Calculated properties

DFT (r2SCAN) predicts that antiperovskite Yb$_{3}$AlC (with the lattice vectors of Yb$_{3}$InC) has a reflectivity at 589 nm of 59.63 %, a real refractive index (589 nm) of 1.028, an optical constant k at λ = 589 nm of 2.464, a real refractive index (193 nm) of 0.872 and an optical constant k at λ = 193 nm of 1.173.

hybrid DFT (HSE06) gives CaSbAsO6 [P312] a calculated electronic band gap of 5.04 eV.

DFT-PBEsol gives YNiIn [P-62m] ((10-10) plane strained biaxially by +3%) a calculated electronic band gap of 0.00 eV.

mBEEF predicts that FeCo$_{3}$Pd [P2$_{1}$/m] has a net magnetic moment μ of 1.76 μ_B/atom.

rVV10 gives CH$_{8}$AsN$_{3}$O$_{4}$ [P2$_{1}$/c] (pressurized to 4 GPa) a mean atomic volume of 8.2 Å3/atom. When CH8AsN3O4 (P21/c) at ambient pressure is measured, the volume is 9.58 Å³/atom (295 K, diffraction).

DFT (r2SCAN) gives ordered Cd$_{0.6}$Hg$_{0.4}$S [Imm2] ((001) plane strained biaxially by -0.75%) an electron effective mass of 0.09 m_0.

DFT (r2SCAN) gives Ba$_{2}$CaTaO$_{6}$ [C2/m] a lattice constant a of 10.41 Å, a b-axis length of 6.004 Å, a lattice parameter c of 6.052 Å, a ρ of 6.366 g/cm^3, a mean nearest-neighbour distance of 2.170 Å and a conventional-cell β of 125.4 degrees.

hybrid DFT (HSE06) predicts that Cu$_{2}$AlInO$_{4}$ [R-3m] (remark: doubtful: two programs disagree under PBEsol) has a harmonic average of the effective mass of holes over crystal directions of 3.045 m_0.

DFT-PBEsol predicts that MoRu$_{2}$Ni [P4/mmm] (uniaxial strain ε = +0.8% along [100]) has a density of states within about 0.2 eV of the Fermi energy of 0.695 states/eV per atom, a mean Fermi speed of 4.446 10⁵ m/s, a strain-induced change in total energy of 0.797 meV per atom and an applied uniaxial stress (σ > 0 for tension) of 2.624 GPa.

DFT (r2SCAN) gives CaVNO2 [I4/mcm] (on the lattice of CaTaNO2) a density of states within about 0.2 eV of the Fermi energy of 0.212 states/eV per atom.

HSE06+BSE gives LaAuO$_{3}$ [Ama2] (remark: doubtful) an exciton binding energy (lowest direct state) of 1.205 eV and a lowest bright exciton energy of 2.992 eV.

DFT-PBEsol gives CdH$_{2}$F$_{4}$ [Fddd] (remark: without LO-TO splitting) a top zone-centre optical mode of 1685 cm-1.

DFT-PBEsol predicts that Cd$_{3}$Zn$_{8}$ [C2/m] (remark: without LO-TO splitting) has a top zone-centre optical mode of 200 cm-1.

DFT (LDA) gives MgGa2SnN4 [Pmm2] an electron effective mass of 0.12 m_0.

MACE-MPA-0 (machine-learned potential) gives Mn2AgSnSe4 [I-42m] a bulk modulus of 39 GPa.

r²SCAN+rVV10 gives HgGeTe [P3m1] a density of states within about 0.2 eV of the Fermi energy of 0.219 states/eV per atom, a mean Fermi speed of 6.430 10⁵ m/s, an arithmetic mean of the Voigt and Reuss shear moduli of 13.73 GPa, a modulus of elasticity (Hill average) of 34.27 GPa, an elastic stiffness c11 of 49.18 GPa and an elastic stiffness c12 of 2.31 GPa.

MS2 gives orthorhombic iron tetraboride (uniaxial strain ε = +1% along [010]) a density of states within about 0.2 eV of the Fermi energy of 0.302 states/eV per atom.

hybrid DFT (HSE06) predicts that CdHg$_{3}$MgS$_{5}$ [R3m] (pressurized to 1.5 GPa) has a calculated E$_{g}$^dir of 1.058 eV.

PET-OMat-S (machine-learned potential) predicts that RuPd3Ni2Si3 [Amm2] has an arithmetic mean of the Voigt and Reuss shear moduli of 61.93 GPa, a modulus of elasticity (Hill average) of 167.3 GPa, a Voigt-Reuss-Hill Poisson ratio ν$_{VRH}$ of 0.351, a longitudinal wave velocity of the polycrystalline aggregate of 5.576 km s⁻¹, a transverse elastic wave velocity in the polycrystal of 2.673 km s⁻¹ and a Debye temperature from elastic constants of 378.2 K.

SOGGA11 gives Co$_{2}$NiCu$_{3}$Sn$_{2}$ [Pm] (uniaxial strain ε = +1% along [001]) a density of states within about 0.2 eV of the Fermi energy of 0.797 states/eV per atom, a spin polarisation near the Fermi level of -34.18 % and a largest single-site spin moment (m$_{max}$) of 0.863 μB.

DFT (LDA) gives Ba$_{2}$CoCuN [P4/mmm] a ΔE$_{f}$ of -0.40 eV per atom.

MACE-MPA-0 (machine-learned potential) predicts that Ca$_{3}$Fe$_{2}$O$_{6}$ [R-3c] has a lowest zone-center optical phonon frequency (negative if imaginary) of 123.2 cm-1.

DFT (r2SCAN) gives Cs$_{2}$NaLi$_{2}$Br$_{5}$ [P-1] a harmonic average of the effective mass of holes over crystal directions of 1.386 m_0 and an energy difference ΔE with respect to the C2/m ordered configuration of 37.52 meV per atom.

hybrid DFT (HSE06) predicts that HfSiC$_{2}$ [Pmc2$_{1}$] has a calculated electronic band gap of 1.03 eV.